Computed values

According to MACE-MPA-0 (machine-learned potential), orthorhombic Hf4ZrCN4 (Imm2) (-1.6% isotropic strain within the (001) plane) has an atomic volume of 11.7 Å^3/atom.
According to CHGNet 0.3.0 (machine-learned potential), rhombohedral Sc2In2Al3N7 (R3m) (-3% biaxial (0001) strain at constant perpendicular cell length) has an E(ε) − E(0) of 28.15 meV atom⁻¹ and a mean in-plane stress σ∥ (positive = tensile) of -15.42 GPa.
At the SevenNet-l3i5+D3(BJ) (machine-learned potential) level, trigonal ordered In0.75Ga0.25Se (P3m1) (+2% axial strain in the [11-20] direction) shows an E(ε) − E(0) of 1.554 meV atom⁻¹ and a uniaxial stress σ (positive in tension) of 0.866 GPa.
At the WC level, a 2D sheet of cadmium diiodide (biaxial strain ε∥ = +1.5%) shows a softest optical mode frequency at q = 0 (negative if unstable) of 54.66 1/cm.
According to RPBE+D3, B1 lithium fluoride (+0.5% isotropic strain within the (001) plane) (remark: without LO-TO splitting) has a highest optical phonon frequency at Γ of 263 1/cm. When unstrained LiF (Fm-3m) is measured, the highest zone-centre phonon is 305.2 cm⁻¹.
At the revPBE level, W2Re2SSe7 (P3m1) (on the lattice of W2Sn2SSe7) shows a density of states within about 0.4 eV of the Fermi energy of 0.367 states/eV per atom.
At the PET-OMat-S (machine-learned potential) level, L12 TiCo3 (Pm-3m) (-1% isotropic strain within the (110) plane) shows an atomic volume of 11.3 Å^3/atom. Experimentally, unstrained TiCo3 (Pm-3m) has a volume of 11.80 Å³/atom (diffraction).
According to SevenNet-l3i5 (machine-learned potential), triclinic Hf4SO7 (P1) has a bulk modulus K of 132 GPa.
At the CHGNet 0.3.0+D3(BJ) (machine-learned potential) level, tetragonal CdSnMgO3 (P4mm) (at 2 gigapascals) shows an atomic volume of 13.3 Å^3/atom.
At the DFT-PBE level, tetragonal Nb3MoCo8 (P-4m2) (at 12 gigapascals) shows a density of states within about 0.4 eV of the Fermi energy of 1.561 states/eV per atom.
At the DFT-PBEsol level, YAuOTe (P3m1) shows a ΔEf of -1.37 eV per atom.
At the DFT-PBEsol level, trigonal Li3Ag3PAs (P3m1) (at 5 gigapascals) shows a ΔV/V0 of -6.954 %.